Crystal & Space group & measured & Theory & Remark & Result \\
\hline
tetragonal potassium superoxide & #139 & - & PBE0 & - & spin magnetic moment μS on the oxygen atom 0.31 μ_B \\
CaZn2P2 & P-3m1 & volume = 19.31 Å³/atom (diffraction) & revPBE & - & volume per atom 19.9 Å^3/atom \\
KBaB5O9 & P21/c & - & DFT-PBE & - & calculated band-gap energy 5.00 eV \\
trigonal (NH4)6Sb4(SO4)3F12 & #143 & - & revPBE & it relaxed far from the starting structure & calculated band-gap energy 3.37 eV \\
cubic rubidium cobalt fluoride (RbCoF3) & #221 & refractive index = 1.511 (at 589 nm) & DFT-PBEsol & of the electrons alone, at long wavelengths & refractive index 1.85; birefringence magnitude 0.000 \\
monazite europium phosphate & - & b = 6.864 Å (powder X-ray diffraction, on the paper's own axes) & rVV10 & - & a-axis lattice constant 6.451 Å; lattice constant b 6.971 Å; length of lattice vector c 8.144 Å; lattice angle β 126.56 ° \\
monoclinic BiVO2(SeO3)2 & #14 & - & HSEsol & - & calculated minimum direct band gap 3.81 eV \\
alpha-lithium nitride & - & formation enthalpy = -164.6 kJ/mol (298 K) & optB88-vdW & - & formation energy per atom -0.54 eV per atom \\